Calculated properties

- potassium cerium chloride (KCe2Cl6) in C2/c: r2SCAN+U shifted to the HSE06 gap refractive index at long wavelengths 1.94, electronic permittivity 3.76, refractive index at 589 nm 1.45, birefringence at long wavelengths 0.674, birefringence at 589 nm 0.712, onset of direct absorption at 1 per μm 1.26 eV
- lithium zinc chromium fluoride (LiZnCrF6) in P-31c: r2SCAN+U shifted to the HSE06 gap refractive index at long wavelengths 1.54, electronic permittivity 2.36, refractive index at 589 nm 1.55, birefringence at long wavelengths 0.016, birefringence at 589 nm 0.017, Abbe number 69
- Na2TmSbS4 in P2/m: r2SCAN shifted to the HSE06 gap refractive index at long wavelengths 2.64, electronic permittivity 6.96, refractive index at 589 nm 2.93, birefringence at long wavelengths 0.268, birefringence at 589 nm 0.415, onset of direct absorption at 1 per μm 2.37 eV
- Rb3AcNb2O8 in P-3m1: r2SCAN shifted to the HSE06 gap refractive index at long wavelengths 1.76, electronic permittivity 3.10, refractive index at 589 nm 1.79, birefringence at long wavelengths 0.059, birefringence at 589 nm 0.062, Abbe number 39
- ordered InSe0.75S0.25 in Pmn21: r2SCAN+rVV10 shifted to the HSE06 gap refractive index at long wavelengths 2.67, electronic permittivity 7.12, refractive index at 589 nm 3.25, birefringence at long wavelengths 0.128, birefringence at 589 nm 0.612, onset of direct absorption at 1 per μm 1.94 eV
- V3OF7 in C2221: r2SCAN+U shifted to the HSE06 gap refractive index at long wavelengths 1.95, electronic permittivity 3.80, refractive index at 589 nm 2.26, birefringence at long wavelengths 0.992, birefringence at 589 nm 1.597, onset of direct absorption at 1 per μm 2.72 eV
- CuCoIrO6 in P31c: r2SCAN+U shifted to the HSE06 gap refractive index at long wavelengths 4.01, electronic permittivity 16.1, refractive index at 589 nm 4.02, birefringence at long wavelengths 0.096, birefringence at 589 nm 1.356, onset of direct absorption at 1 per μm 1.31 eV
- cesium silver mercury selenide (CsAgHgSe2) in Cmme: r2SCAN+rVV10 shifted to the HSE06 gap refractive index at long wavelengths 2.48, electronic permittivity 6.15, refractive index at 589 nm 2.77, birefringence at long wavelengths 0.042, birefringence at 589 nm 0.157, onset of direct absorption at 1 per μm 2.40 eV
- rubidium cadmium bismuth arsenide (Rb2Cd2BiAs) in P4mm: r2SCAN+rVV10 shifted to the HSE06 gap refractive index at long wavelengths 3.41, electronic permittivity 11.6, refractive index at 589 nm 3.83, birefringence at long wavelengths 0.580, birefringence at 589 nm 0.468, onset of direct absorption at 1 per μm 0.46 eV
- rubidium gallium sulfide (RbGaS2) in C2/c: r2SCAN+rVV10 shifted to the HSE06 gap refractive index at long wavelengths 2.05, electronic permittivity 4.21, refractive index at 589 nm 2.12, birefringence at long wavelengths 0.013, birefringence at 589 nm 0.019, Abbe number 22
- TlPb8O4Br9 in P4/n: r2SCAN shifted to the HSE06 gap + spin-orbit coupling refractive index at long wavelengths 2.29, electronic permittivity 5.25, refractive index at 589 nm 2.43, birefringence at long wavelengths 0.034, birefringence at 589 nm 0.045, Abbe number 12
- C14H12CoN4O2 in C2/c: r2SCAN+rVV10 shifted to the HSE06 gap refractive index at long wavelengths 1.69, electronic permittivity 2.87, refractive index at 589 nm 1.72, birefringence at long wavelengths 0.187, birefringence at 589 nm 0.198, Abbe number 34
- Y8Cu7MgO20 in P1: r2SCAN shifted to the HSE06 gap refractive index at long wavelengths 1.94, electronic permittivity 3.78, refractive index at 589 nm 1.99, birefringence at long wavelengths 0.080, birefringence at 589 nm 0.099, Abbe number 26
- barium cerium aluminum sulfide (Ba2CeAlS5) in Cmc21: r2SCAN+rVV10 shifted to the HSE06 gap refractive index at long wavelengths 2.08, electronic permittivity 4.33, refractive index at 589 nm 2.14, birefringence at long wavelengths 0.043, birefringence at 589 nm 0.050, onset of direct absorption at 1 per μm 3.03 eV
- C13H10BrN5O8 in P1: r2SCAN+rVV10 shifted to the HSE06 gap refractive index at long wavelengths 1.90, electronic permittivity 3.60, refractive index at 589 nm 2.03, birefringence at long wavelengths 0.608, birefringence at 589 nm 0.786, Abbe number 5.7
- SbF3 in Ama2: r2SCAN+rVV10 shifted to the HSE06 gap refractive index at long wavelengths 1.70, electronic permittivity 2.90, refractive index at 589 nm 1.73, birefringence at long wavelengths 0.063, birefringence at 589 nm 0.071, Abbe number 34; vs measured: refractive index = 1.667 (at 589 nm, greatest principal value)
- RbPTeO5 in P-1: r2SCAN shifted to the HSE06 gap refractive index at long wavelengths 1.74, electronic permittivity 3.03, refractive index at 589 nm 1.77, birefringence at long wavelengths 0.142, birefringence at 589 nm 0.159, Abbe number 36
- KNaFeCl4 in P21: r2SCAN+U+rVV10 shifted to the HSE06 gap refractive index at long wavelengths 1.65, electronic permittivity 2.74, refractive index at 589 nm 1.68, birefringence at long wavelengths 0.014, birefringence at 589 nm 0.015, Abbe number 38
- barium strontium tantalum nitride (BaSrTaN3) in C2/c: r2SCAN shifted to the HSE06 gap refractive index at long wavelengths 2.49, electronic permittivity 6.19, refractive index at 589 nm 2.67, birefringence at long wavelengths 0.165, birefringence at 589 nm 0.235, onset of direct absorption at 1 per μm 2.87 eV
- lead aluminum sulfide (PbAl2S4) in Cccm: r2SCAN shifted to the HSE06 gap + spin-orbit coupling refractive index at long wavelengths 2.46, electronic permittivity 6.05, refractive index at 589 nm 2.65, birefringence at long wavelengths 0.115, birefringence at 589 nm 0.180, Abbe number 9.2
- NiP3O9 in P-1: r2SCAN+U shifted to the HSE06 gap refractive index at long wavelengths 1.87, electronic permittivity 3.51, refractive index at 589 nm 1.31, birefringence at long wavelengths 0.475, birefringence at 589 nm 0.675, onset of direct absorption at 1 per μm 1.45 eV
- rubidium molybdenum phosphide (Rb6MoP4) in P63mc: r2SCAN+rVV10 shifted to the HSE06 gap refractive index at long wavelengths 2.47, electronic permittivity 6.09, refractive index at 589 nm 3.56, birefringence at long wavelengths 0.053, birefringence at 589 nm 0.340, onset of direct absorption at 1 per μm 1.53 eV
- Bi2MoO4(TeO3)2 in C2/c: r2SCAN+rVV10 shifted to the HSE06 gap refractive index at long wavelengths 2.33, electronic permittivity 5.43, refractive index at 589 nm 2.43, birefringence at long wavelengths 0.088, birefringence at 589 nm 0.105, Abbe number 17
- Cs3InSb2 in Ibam: r2SCAN+rVV10 shifted to the HSE06 gap refractive index at long wavelengths 2.72, electronic permittivity 7.38, refractive index at 589 nm 3.14, birefringence at long wavelengths 0.180, birefringence at 589 nm 0.627, onset of direct absorption at 1 per μm 1.48 eV
- monoclinic ZnP2: r2SCAN shifted to the HSE06 gap refractive index at long wavelengths 2.96, electronic permittivity 8.78, refractive index at 589 nm 3.16, birefringence at long wavelengths 0.136, birefringence at 589 nm 0.151, onset of direct absorption at 1 per μm 1.53 eV; vs measured: ZnP2 (P41212): refractive index = 3.115 (single crystal, at 632.8 nm, along c, 293 K)
- Ca2MgV2O8·2H2O in P-1: r2SCAN shifted to the HSE06 gap refractive index at long wavelengths 1.87, electronic permittivity 3.51, refractive index at 589 nm 1.91, birefringence at long wavelengths 0.062, birefringence at 589 nm 0.067, Abbe number 33
- rubidium yttrium scandium telluride (Rb2YScTe4) in P2/m: r2SCAN+rVV10 shifted to the HSE06 gap refractive index at long wavelengths 2.54, electronic permittivity 6.45, refractive index at 589 nm 2.94, birefringence at long wavelengths 0.185, birefringence at 589 nm 0.411, onset of direct absorption at 1 per μm 2.37 eV
- strontium copper cadmium arsenide (Sr3Cu2Cd2As4) in P-3m1: r2SCAN shifted to the HSE06 gap refractive index at long wavelengths 3.29, electronic permittivity 10.9, refractive index at 589 nm 3.87, birefringence at long wavelengths 0.301, birefringence at 589 nm 0.051, onset of direct absorption at 1 per μm 0.88 eV
- C16H12Cl2O4 in P-1: r2SCAN+rVV10 shifted to the HSE06 gap refractive index at long wavelengths 1.77, electronic permittivity 3.12, refractive index at 589 nm 1.81, birefringence at long wavelengths 0.228, birefringence at 589 nm 0.251, Abbe number 22
- C22H30N12O8Zn in P-1: r2SCAN+rVV10 shifted to the HSE06 gap refractive index at long wavelengths 1.74, electronic permittivity 3.01, refractive index at 589 nm 1.77, birefringence at long wavelengths 0.295, birefringence at 589 nm 0.320, Abbe number 26
- Ca2SiS4 in Ama2: r2SCAN shifted to the HSE06 gap refractive index at long wavelengths 2.17, electronic permittivity 4.72, refractive index at 589 nm 2.25, birefringence at long wavelengths 0.039, birefringence at 589 nm 0.043, Abbe number 22
- C14H16F2O2 in P-1: r2SCAN+rVV10 shifted to the HSE06 gap refractive index at long wavelengths 1.66, electronic permittivity 2.76, refractive index at 589 nm 1.69, birefringence at long wavelengths 0.209, birefringence at 589 nm 0.234, Abbe number 35